We ran r2SCANh on the barium thorium titanium oxide Ba₂ThTiO₆ (Fm-3m) and found that its cell volume per atom is 15.4 Å3/atom.

We ran r2SCAN+rVV10 on AlSiSe3 (R-3) and found that its cell volume per atom is 22.6 Å3/atom.

We ran r2SCAN on the manganese nickel antimonide Mn₂Ni₃Sb₂ (I-42d) and found that its cell volume per atom is 15.1 Å3/atom.

We ran PBE on sodium manganese dioxide (NaMnO₂) (P2₁/c) and found that its cell volume per atom is 11.7 Å3/atom. As measured, NaMnO2 (C2/m) has a volume of 10.70 Å³/atom (diffraction).

When the potassium nickel oxide K₂NiO₃ (C2/c) is calculated with r2SCAN+U, the cell volume per atom is 14.9 Å3/atom.

When the sodium lithium iron oxide Na₂Li₃Fe₅O₁₀ (P-1) is calculated with r2SCAN+U, the cell volume per atom is 9.8 Å3/atom.

We ran r2SCAN+rVV10 on LiGaI3 (P63/mcm) and found that its cell volume per atom is 35.0 Å3/atom. Measurements on LiGaI3 (P21/m) find a volume of 34.32 Å³/atom (diffraction).

We ran r2SCAN on the Mg-Co-Sn compound MgCo₂Sn (Fm-3m) and found that its cell volume per atom is 14.4 Å3/atom.

When Cs₂TiSiS₆ (P-1) is calculated with r2SCAN+rVV10, the cell volume per atom is 29.2 Å3/atom.

When the strontium lanthanum antimonide Sr₃La₂Sb₃ (P6₃/mcm) is calculated with PBE, the cell volume per atom is 35.3 Å3/atom.

We ran r2SCAN+rVV10 on Tl4TbTe5 (R-3m) and found that its cell volume per atom is 33.3 Å3/atom.

We ran r2SCAN+rVV10 on NbI₂BrCl (Pmmm) and found that its cell volume per atom is 32.3 Å3/atom.

When Ba2YBiO6 (R-3) is calculated with r2SCAN, the cell volume per atom is 15.9 Å3/atom. As measured, Ba2YBiO6 (Fm-3m) has a volume of 15.73 Å³/atom (diffraction).

We ran r2SCAN on TlBiOF2 (P21/m) and found that its cell volume per atom is 20.0 Å3/atom.

When cesium lead fluoride (CsPbF₃) (R3c) is calculated with r2SCAN+rVV10, the cell volume per atom is 21.4 Å3/atom. Measurements on CsPbF3 (R3c) find a volume of 21.84 Å³/atom (diffraction).

We ran PBE on Ti₃B₅C (P-62m) and found that its cell volume per atom is 8.4 Å3/atom.

We ran r2SCAN on the niobium cobalt boride NbCoB₂ (Pnma) and found that its cell volume per atom is 9.5 Å3/atom. In experiments on it, the volume is 9.72 Å³/atom (diffraction).

When Ta₅B₃N (P2₁/m) is calculated with r2SCAN, the cell volume per atom is 11.9 Å3/atom.

When the Nb-Au compound Nb₅Au₇ (P-6m2) is calculated with r2SCAN, the cell volume per atom is 17.4 Å3/atom.

When the Sc-Ni-Sn compound Sc₂Ni₂Sn (P4/mbm) is calculated with PBE, the cell volume per atom is 17.2 Å3/atom. Experiment gives Sc2Ni2Sn (P4/mbm) a volume of 17.00 Å³/atom (diffraction).

We ran PBE on AgAsS₂ (Pc) and found that its cell volume per atom is 21.5 Å3/atom. Experiment gives AgAsS2 (R-3) a volume of 21.44 Å³/atom (diffraction).

When the barium thulium nickel oxide BaTm₂NiO₅ (Immm) is calculated with PBE, the cell volume per atom is 13.4 Å3/atom. Measurements on it find a volume of 13.41 Å³/atom (diffraction).

We ran PBE on Sn4As3 (R-3m) and found that its cell volume per atom is 26.1 Å3/atom. In experiments on it, the volume is 24.76 Å³/atom (diffraction).

We ran HSE06 on the cesium gold oxide Cs₃AuO₃ (C2/m) and found that its cell volume per atom is 24.3 Å3/atom.